formula & space group & case & lab value & functional & result \\
\hline
Cd3Zn2Se3Te2 & Cm & ε_[100] = -0.75%, uniaxial & - & r²SCAN & lattice constant a 22.39 Å; lattice constant b 4.318 Å; lattice constant c 6.122 Å; density 5.585 g/cm³; mean distance to the nearest neighbour 2.570 Å; shortest distance from Se to its first shell of neighbours 2.455 Å \\
Ce2AsCl2I & P4mm & ε_[001] = +1%, uniaxial & - & PBEsol & lattice constant a 4.333 Å; lattice constant c 7.971 Å; density 6.136 g/cm³; mean distance to the nearest neighbour 2.979 Å; shortest distance from Cl to its first shell of neighbours 2.911 Å; longest distance from Cl to its first shell of neighbours 3.064 Å \\
GaS & R-3m & - & a = 3.605, c = 23.45 Å (3-layer polytype, powder X-ray diffraction); GaS (hexagonal (lamellar), P63/mmc): density = 3.86 g/cm³ & HSE06+D3 & lattice constant a 3.592 Å; lattice constant c 23.70 Å; density 3.830 g/cm³; mean distance to the nearest neighbour 2.330 Å; shortest distance from Ga to its first shell of neighbours 2.330 Å; longest distance from Ga to its first shell of neighbours 2.450 Å \\
Ga7As6Sb & R3m & - & - & r²SCAN & lattice constant a 4.056 Å; lattice constant c 69.56 Å; density 5.324 g/cm³; mean distance to the nearest neighbour 2.463 Å; shortest distance from As to its first shell of neighbours 2.442 Å; longest distance from As to its first shell of neighbours 2.476 Å \\
YAuO2 & P63/mmc & -0.5% biaxial strain in the (0001) plane & - & PBEsol & lattice constant a 3.516 Å; lattice constant c 12.00 Å; density 8.217 g/cm³; mean distance to the nearest neighbour 2.070 Å; shortest distance from Au to its first shell of neighbours 2.007 Å; longest distance from Au to its first shell of neighbours 2.007 Å \\
Ge4SiC5 & Cm & ε_[010] = +1.5%, uniaxial & - & r²SCAN & lattice constant a 16.96 Å; lattice constant b 3.194 Å; lattice constant c 4.574 Å; density 5.268 g/cm³; mean distance to the nearest neighbour 1.847 Å; shortest distance from Ge to its first shell of neighbours 1.976 Å \\
MnCo2Ga3 & P4/mmm & - & - & PBEsol & lattice constant a 2.775 Å; lattice constant c 9.261 Å; density 8.896 g/cm³; mean distance to the nearest neighbour 2.477 Å \\
UAuSb2 & P4/nmm & under biaxial strain of +3% in the (001) plane & unstrained UAuSb2 (P4/nmm): a = 4.375, c = 9.831 Å & PBEsol & lattice constant a 4.477 Å; lattice constant c 9.364 Å; density 12.01 g/cm³; mean distance to the nearest neighbour 3.041 Å; shortest distance from U to its first shell of neighbours 3.199 Å; longest distance from U to its first shell of neighbours 3.264 Å \\
CsNa2P & Pmmn & - & - & HSE06 & lattice constant a 4.981 Å; lattice constant b 6.954 Å; lattice constant c 7.376 Å; density 2.728 g/cm³; mean distance to the nearest neighbour 3.129 Å \\
LaZn2GaAl & Imm2 & at 4 GPa & - & r²SCAN & lattice constant a 4.179 Å; lattice constant b 4.192 Å; lattice constant c 10.70 Å; density 6.493 g/cm³; mean distance to the nearest neighbour 2.627 Å; shortest distance from Ga to its first shell of neighbours 2.453 Å \\
Ti4N3 & R-3m & - & - & r²SCAN & lattice constant a 2.996 Å; lattice constant c 28.95 Å; density 5.167 g/cm³; mean distance to the nearest neighbour 2.101 Å \\
Ti4Ni4GeSi3 & Pm & ε_[100] = -1%, uniaxial & - & PBEsol & lattice constant a 6.058 Å; lattice constant b 3.660 Å; lattice constant c 6.997 Å; density 6.242 g/cm³; mean distance to the nearest neighbour 2.385 Å; shortest distance from Ti to its first shell of neighbours 2.555 Å \\
CO2 & P42/mnm & at 1.5 GPa & CO2 (dry ice, Pa-3) at ambient pressure: density = 1560 kg/m³ & HSE06+D3 & lattice constant a 4.133 Å; lattice constant c 4.648 Å; density 1.841 g/cm³; mean distance to the nearest neighbour 1.161 Å; shortest distance from C to its first shell of neighbours 1.161 Å; longest distance from C to its first shell of neighbours 1.161 Å \\
NbMoS4 & R3m & - & - & r²SCAN+D3(BJ) & lattice constant a 3.254 Å; lattice constant c 36.23 Å; density 4.756 g/cm³; mean distance to the nearest neighbour 2.435 Å; shortest distance from Mo to its first shell of neighbours 2.418 Å; longest distance from Mo to its first shell of neighbours 2.419 Å \\
RuCo3GeSi3 & R3 & - & - & PBEsol & lattice constant a 6.352 Å; lattice constant c 7.931 Å; density 7.814 g/cm³; mean distance to the nearest neighbour 2.329 Å; shortest distance from Co to its first shell of neighbours 2.317 Å; longest distance from Co to its first shell of neighbours 2.829 Å \\
MnGaGe & P4/nmm & under biaxial strain of +2% in the (001) plane & unstrained MnGaGe (P4/nmm): a = 3.966, c = 5.885 Å & PBEsol & lattice constant a 3.970 Å; lattice constant c 5.696 Å; density 7.300 g/cm³; mean distance to the nearest neighbour 2.498 Å; shortest distance from Mn to its first shell of neighbours 2.518 Å; longest distance from Mn to its first shell of neighbours 2.807 Å \\